Task: estimate the GGA-PBEsol result for tetragonal AlNi4CuP (space group #123).
Answer: lowest optical phonon at the zone centre (negative if imaginary) 150.3 cm⁻¹, resistivity from phonons at 300 K (in the basal plane) 11.82 μΩ cm, resistivity from phonons at 300 K (along c) 7.165 μΩ cm, electron-phonon coupling constant λ 0.196 and electrons' mean free path at 300 K 13.34 nm

Q: What does HSE give for rhombohedral ZnCdMgTe3 (space group #160)?
A: The density is 4.953 g/cm³, the mean distance to the nearest neighbour is 2.743 Å, the lattice constant a is 4.509 Å, the lattice constant c is 33.42 Å and the mean distance from the Te site to its 4 nearest neighbours is 2.770 Å.

Task: estimate the r2SCAN+D3(BJ) result for trigonal In4Sb2S3 (space group #164).
Answer: volume 25 Å³/atom

Task: estimate the r²SCAN result for hexagonal Cu3YB2 (space group #191).
Answer: density 6.994 g/cm³, mean distance to the nearest neighbour 2.301 Å, lattice constant a 5.051 Å, lattice constant c 3.236 Å and mean distance from the Cu site to its 4 nearest neighbours 2.178 Å

As measured, NiB (Cmcm) has a volume of 8.02 Å³/atom (diffraction).
Q: What does PET-OMat-S (machine-learned potential) give for NiB (space group I41/amd)?
A: The volume is 8 Å³/atom.

Q: What does GGA-PBEsol give for cubic Rb6OTe2 (space group #225)?
A: The volume is 37 Å³/atom.

Task: estimate the PBEsol+DMFT result for tetragonal Sn2PdLaSi (space group #107).
Answer: largest lasting moment of a d shell in the paramagnet 0.014 μB, largest instantaneous moment of a d shell 0.712 μB and mass enhancement of the quasiparticles 1.003

Q: What does HSE give for tetragonal CuIr2Sc3 (space group #123)?
A: The volume is 17 Å³/atom.

Q: What does GGA-PBEsol give for rock-salt magnesium selenide (space group #225) (+3% equibiaxial strain in (110))?
A: The volume is 21 Å³/atom.

Q: What does GGA-PBEsol give for tetragonal CuPt5Zn2 (space group #139) (remark: doubtful)?
A: The density of states within about 0.2 eV of the Fermi level is 0.574 states/eV per atom.

Q: What does BLYP give for cubic GaSc2Mg (space group #225)?
A: The energy of formation is -0.3 eV/atom.

Q: What does GGA-PBEsol give for orthorhombic PbIn5Fe6 (space group #71)?
A: The density of states within about 0.4 eV of the Fermi level is 0.642 states/eV per atom, the spin polarisation near the Fermi level is -38.86 %, the shear modulus (Hill average) is 63.11 GPa, the Young's modulus (Hill average) is 159.9 GPa, the highest zone-centre vibration of the computed cell is 281.8 cm⁻¹ and the largest spin moment on one atom is 2.028 μB.

Q: What does vdW-DF2 give for orthorhombic Al3NP2 (space group #44) (10 GPa)?
A: The volume is 16 Å³/atom.

Task: estimate the r²SCAN result for rhombohedral ordered Sn0.4Si0.6 (space group #160).
Answer: volume 26 Å³/atom

Task: estimate the SG4 result for monoclinic ordered Ba0.25Sr0.5Ca0.25S (space group #10).
Answer: hole mass (harmonic mean over directions) 0.519 m_e

Experiment gives SiC (3C, F-43m) a Debye temperature of 1200 K.
Q: What does GGA-PBEsol give for orthorhombic silicon carbide (space group #24)?
A: The elastic Debye temperature is 921.2 K.